Calculations on HfAl (P-6m2) with SevenNet-0 (machine-learned potential) yield a V/N of 19.6 A^3/atom. With rev-vdW-DF2, we obtain for 2H-MoTe2 (P63/mmc) an a-axis length of 3.549 Å, a c-axis lattice parameter of 14.10 Å, a ρ of 7.582 g/cm3, a mean nearest-neighbour (NN) spacing of 2.739 Å and a mean interlayer spacing ⟨d⟩ of 7.050 Å. Experiment gives MoTe2 (P63/mmc) a = 3.519, c = 13.964 Å (2H, slightly Te-deficient, MoTe2-x with x 0.01-0.1) and a density of 7.78 g/cm³ (hexagonal, powder, theoretical density from lattice constants). With DFT (LDA), we obtain for a two-dimensional structure of δ-GaSe (P63mc) (thickness of 3 layers) a calculated band gap of 1.19 eV. In experiments on GaSe (P63mc), the band gap is 3.5 eV (film, 1 layer, 77 K, scanning tunnelling spectroscopy). With LAK, we obtain for a two-dimensional structure of MoSTe (P-3m1) (thickness of 5 layers) (remark: doubtful) an EA of 3.38 eV. Calculations on InAl2GaP4 (Cm) with DFT-PBEsol (remark: doubtful: it includes the strain energy of another functional's geometry) yield an excess enthalpy over a mechanical mixture of Cm InGa3P4 and Cm InAl3P4 of 0.652 meV per atom. Calculations on the (100) IrPtGe2 surface (Pmn21) (d_slab = 3.6 Å) with DFT (LDA) yield a DOS within ~0.2 eV of E_F of 0.683 states/eV per atom. With EAM (force field), we obtain for Fe2CoPt3Ni2 (Fmm2) a V/N of 11.9 A^3/atom. With PET-OMat-S (machine-learned potential), we obtain for WMoGe2Si2 (C2/m) a Voigt–Reuss–Hill shear modulus of 139.8 GPa, a Young's modulus (Voigt–Reuss–Hill average) of 334.3 GPa, a ν_VRH of 0.196, a longitudinal sound velocity v_l (polycrystalline) of 6.337 km/s, an isotropic aggregate V_S of 3.898 km/s and a θ_D^el of 525.5 K. With WC, we obtain for the (11-20) 2H-AlP surface (d_slab = 7.7 Å) a VBM depth below vacuum of 5.94 eV. Calculations on ScInGe2Sb2Te8 (R3m) with PET-OMat-S (machine-learned potential) (remark: doubtful: it includes the strain energy of another functional's geometry) yield an excess enthalpy over a mechanical mixture of R3m ScGeSbTe4 and R3m InGeSbTe4 of -0.676 meV per atom. With r2SCAN+D4, we obtain for the (110) MgO surface (Fm-3m) (d_slab = 10.5 Å) an EA of 2.11 eV. Measurements on MgO (Fm-3m) find an electron affinity of 1 eV. Calculations on a neutral H interstitial defect (H_i) in bilayer iridate Sr3Ir2O7 (Ccce) (48-atom supercell, elemental reference states) with SevenNet-0 (machine-learned potential) yield a defect formation enthalpy ΔH_f of -0.06 eV. Calculations on As substituting for P in a sheet of PbPTe3 (1 in 6) with HSE06@PBE yield a calculated widest band gap in the vicinity of the Fermi level of 1.541 eV and a calculated E_gap (HOMO-LUMO) of 1.541 eV. Calculations on Sn on the Al site (Sn_Al) (next to 6 Al and 6 Ti) in TiNbAlC (P-6m2) (dopant: Sn, 12.5%) with DFT-PBE yield a DOS within ~0.4 eV of E_F of 0.349 states/eV per atom. With DFT (r2SCAN), we obtain for a neutral missing O atom (v_O) (site 1 of 2) in MgSb2O6 (P42/mnm) (cell size N_atoms = 36) a mean outward relaxation of the nearest neighbours around the defect of 0.000 Å and a maximum atomic displacement in the host lattice of 0.244 Å. Calculations on the (111) L12 Zr3Al surface (d_slab = 7.6 Å) with WC (remark: doubtful: it includes the strain energy of another functional's geometry) yield a specific surface energy of 1.88 J/m^2. Calculations on ZrTiGeSi3 (C2) with PET-MAD-S 1.6 (machine-learned potential) yield a V/N of 15.8 A^3/atom. With PBEsol+D3, we obtain for a two-dimensional structure of InS (C2/m) (thickness of 3 layers) a calculated band gap of 1.76 eV. In the lab, bulk InS (orthorhombic, Pnnm) shows a band gap of 1.9 eV. Calculations on the (111) Tl2SnCl6 surface (Fm-3m) (d_slab = 5.9 Å) with DFT-PBE yield a VBM depth below vacuum of 7.38 eV. Calculations on substitutional Mg (Mg_In) (site 1 of 4) in In (I-43m) (1/29 substitution) with DFT-PBE yield an a-axis length of 11.71 Å, an average distance from the dopant site to its 16 nearest neighbors of 3.625 Å and an atomic volume change ΔΩ/Ω_0 of -0.744 %. Calculations on the (001) Ta2VSi6 surface (C222) (d_slab = 6.5 Å) with DFT-PBEsol yield a mean nearest-neighbour (NN) spacing of 2.533 Å, a slab thickness between the outermost nuclei of 4.363 Å and a minimum distance between any two atoms of 2.526 Å. With revPBE, we obtain for Y2Sc2Si2O9F (P1) (pair arrangement: intermediate) (remark: doubtful: it includes the strain energy of another functional's geometry) a defect–defect interaction energy (negative if attractive) of 0.206 eV. Calculations on B on the N site (B_N) (next to 6 Ti) in Ti2ZrCN2 (P3m1) (dopant: B, 12.5%) with DFT (r2SCAN) yield an a-axis length of 3.134 Å, a c-axis lattice parameter of 7.627 Å, an average distance from the dopant site to its 6 nearest neighbors of 2.192 Å and an atomic volume change ΔΩ/Ω_0 of 1.466 %. With DFT-PBE, we obtain for the (11-20) surface of NaLaOSe (R3m) (4.0 Å film) a mean nearest-neighbour (NN) spacing of 2.340 Å, a slab thickness between the outermost nuclei of 2.712 Å and a minimum distance between any two atoms of 2.141 Å.